Calculated properties

Task: estimate the r2SCAN result for the (110) double perovskite Cs2AgInF6 surface in Fm-3m.
Answer: E_vac − E_VBM 6.25 eV

Q: What does r2SCAN+rVV10 give for Cs4SiTe4 in P-43n?
A: The enthalpy of formation is -1.05 eV/atom.

Task: estimate the r2SCAN result for Sc3IrSe3 in Pm-3m.
Answer: volumetric mass density 6.02 g/cc, decomposition energy (negative if stable) 393 meV/atom and E_coh 5.16 eV/atom

Task: estimate the HSE06 with spin-orbit coupling result for AgHgGaTe3 in Cm.
Answer: HSE06 spin splitting at the conduction band minimum 33 meV, linear-in-k spin-splitting parameter of the conduction band edge from HSE06 2.28 eV Å, Rashba contribution to the spin texture at the conduction band edge (HSE06) 55 %, fraction of the CBM spin texture along a single axis (HSE06) 100 %, HSE06-calculated overall uniaxial share of spin polarisation at the conduction band edge 100 % and ΔE_valley (VBM, HSE06) 0.000 meV

Q: What does PBEsol give for the (001) MgPdAs surface in I4/mmm?
A: The electron work function is 3.66 eV.

Q: What does r2SCAN give for the (01-15) Ca2SnC6O6N6 surface in R-3?
A: The specific surface energy is 0.16 J m⁻².

Task: estimate the r2SCAN result for YPd2B2C in I4/mmm.
Answer: theoretical energy gap 0.00 eV
In the lab, it shows a band gap of 0 eV (a metal, no gap).

Q: What does HSE06 give for rutile SnO2?
A: The theoretical minimum vertical gap between the valence and conduction bands is 2.82 eV.
In the lab, it shows a band gap of 3.6 eV (300 K, optical).

Q: What does r2SCAN give for Y6MgNi2 in Immm?
A: The intrinsic resistivity at 300 K is 320.5 micro-ohm cm.

Q: What does Boltzmann equation in PET-MAD, on a structure that the potential relaxed and DFT didn't give for Na2LiP7 in P-1 (temperature: 300)?
A: The MLIP-BTE ⟨κ_lat⟩ at 300 K is 0.69 W m⁻¹ K⁻¹, the lattice thermal conductivity (LTC) along the highest-LTC direction, MLFF-based BTE, 300 K is 0.92 W m⁻¹ K⁻¹, the MLIP-BTE phonon thermal conductivity at 300 K, minimised over all directions is 0.49 W m⁻¹ K⁻¹, the κph anisotropy ratio (max/min, 300 K, MLFF + BTE) is 1.86, the directionally averaged lattice thermal conductivity κL of the isotopically pure crystal at 300 K from the phonon BTE with an ML potential is 0.69 W m⁻¹ K⁻¹ and the MLIP-predicted mean relative line width of the phonon modes at 300 K from the Peierls-Boltzmann equation is 5.80 %.

Task: estimate the PBEsol result for Co2Pt in Immm.
Answer: lowest principal resistivity ρ_min at 300 K (phonon scattering only) 3.37 micro-ohm cm, average phonon-limited current spin polarization 83 %, absolute value of the average spin polarisation of the phonon-limited current 83 % and phonon-limited current spin polarization P, maximized over direction 84 %

Q: What does r2SCAN, Reuss's bound at 300 K give for LiN3 in C2/m?
A: The r2SCAN Reuss-averaged bulk modulus at 300 K is 27.4 GPa.
Experimentally, LiN3 (C2/m) has a bulk modulus of 19.1 GPa (equation of state).

Q: What does HSE06 give for HfAs2O7 in P2_1/c?
A: The volume is 16.4 Å³ per atom.

Q: What does r2SCAN give for BaSb2 in I4/mmm?
A: The magnetic moment per atom is 0.00 Bohr magnetons per atom.

Task: estimate the HSE06 result for CsK2P in P-3m1.
Answer: theoretical energy gap 0.88 eV

Q: What does r2SCAN+rVV10 give for Re2AgB3 in P-3m1 (spin-restricted)?
A: The enthalpy of formation is -0.30 eV/atom.